Simulation summary

We ran r²SCAN on a neutral missing Pb atom (V_Pb) (next to 2 Se and 4 Te) in ordered PbSe0.8Te0.2 (space group I4/mmm) (supercell of 30 atoms) and found that its calculated widest band gap in the vicinity of the Fermi level is 0.695 eV and its calculated ε(lowest unoccupied) − ε(highest occupied) is 0.000 eV.
When PbSnSSe (space group P21/m) is calculated with B3PW91, the calculated widest band gap in the vicinity of the Fermi level is 1.287 eV and the calculated ε(lowest unoccupied) − ε(highest occupied) is 1.287 eV.
When a neutral missing O atom (V_O) (site 1 of 3) in K2SrTa2O7 (space group I4/mmm) (supercell of 24 atoms) is calculated with HSE, the calculated widest band gap in the vicinity of the Fermi level is 3.127 eV and the calculated ε(lowest unoccupied) − ε(highest occupied) is 0.000 eV. In the lab, K2SrTa2O7 (I4/mmm) shows an optical gap of 3.8 eV (roughly, at an unstated temperature, by diffuse reflectance, on a powder).
We ran r²SCAN+D3(BJ)-ATM on a Nb substitutional on Se (Nb_Se) in copper(II) selenate (space group C2/c) (1 in every 6 substituted) and found that its calculated widest band gap in the vicinity of the Fermi level is 1.304 eV and its calculated ε(lowest unoccupied) − ε(highest occupied) is 0.000 eV.
When a neutral missing Cd atom (V_Cd) (site 1 of 2) in ordered Mg0.5Cd0.5S (space group R3m) (supercell of 32 atoms) is calculated with DD-PBE0, the calculated widest band gap in the vicinity of the Fermi level is 2.058 eV, the calculated ε(lowest unoccupied) − ε(highest occupied) is 0.605 eV, the total magnetization of the cell is 2 Bohr magnetons and the maximum spin magnetic moment on a single atom is 0.441 Bohr magnetons.
We ran HSE on a S substitutional on O (S_O) (site 1 of 3) in Rb2NaMnO4 (space group P2_1/m) (1 in every 16 substituted) and found that its calculated widest band gap in the vicinity of the Fermi level is 3.036 eV, its calculated ε(lowest unoccupied) − ε(highest occupied) is 3.036 eV, its total magnetization of the cell is 8 Bohr magnetons and its maximum spin magnetic moment on a single atom is 1.659 Bohr magnetons.
When a neutral H self-interstitial (H_i) in TaTe2H (space group R3m) (supercell of 28 atoms) is calculated with HSE06+D3(BJ), the calculated widest band gap in the vicinity of the Fermi level is 1.469 eV and the calculated ε(lowest unoccupied) − ε(highest occupied) is 0.000 eV.
We ran CAM-B3LYP on a neutral Cs-on-K antisite (site 1 of 2) in CsK2YI6 (space group R3) (30-atom cell) and found that its calculated widest band gap in the vicinity of the Fermi level is 7.460 eV and its calculated ε(lowest unoccupied) − ε(highest occupied) is 7.460 eV.
We ran RS-DDH on Na2MnSiSe4 (space group P-4) and found that its calculated widest band gap in the vicinity of the Fermi level is 3.288 eV, its calculated ε(lowest unoccupied) − ε(highest occupied) is 3.288 eV and its maximum spin magnetic moment on a single atom is 4.477 Bohr magnetons.
We ran HISS on a neutral missing Si atom (V_Si) (site 1 of 2) in CaZnSi2N4 (space group I-4) (supercell of 40 atoms) and found that its calculated widest band gap in the vicinity of the Fermi level is 3.942 eV and its calculated ε(lowest unoccupied) − ε(highest occupied) is 3.942 eV.
When a P substitutional on As (P_As) (next to 2 Al and 2 B) in AlBAs2 (space group P-4m2) (1 in every 16 substituted) is calculated with r²SCAN+D3(BJ)-ATM+SOC, the calculated widest band gap in the vicinity of the Fermi level is 0.684 eV and the calculated ε(lowest unoccupied) − ε(highest occupied) is 0.684 eV.
When Al5Sb3Se3 (space group Pmm2) is calculated with HSE, the calculated widest band gap in the vicinity of the Fermi level is 1.452 eV and the calculated ε(lowest unoccupied) − ε(highest occupied) is 1.452 eV.
When a neutral missing Ga atom (V_Ga) (site 1 of 8) in ordered GaSe0.375S0.625 (space group P1) (supercell of 32 atoms) is calculated with PBE0 (remark: doubtful: the k-mesh, or the interpolation on it, may be too coarse), the calculated widest band gap in the vicinity of the Fermi level is 1.389 eV and the calculated ε(lowest unoccupied) − ε(highest occupied) is 0.346 eV.
When a neutral Cs self-interstitial (Cs_i) in Cs2Te3 (space group Immm) (supercell of 35 atoms) is calculated with HSE, the calculated widest band gap in the vicinity of the Fermi level is 0.983 eV and the calculated ε(lowest unoccupied) − ε(highest occupied) is 0.000 eV.
We ran optB88-vdW on Ba4PbSn3O12 (space group Im-3m) and found that its calculated widest band gap in the vicinity of the Fermi level is 0.640 eV and its calculated ε(lowest unoccupied) − ε(highest occupied) is 0.000 eV.
We ran WC on MgCd2Zn3Te6 (space group Pmm2) and found that its calculated widest band gap in the vicinity of the Fermi level is 1.098 eV and its calculated ε(lowest unoccupied) − ε(highest occupied) is 1.098 eV.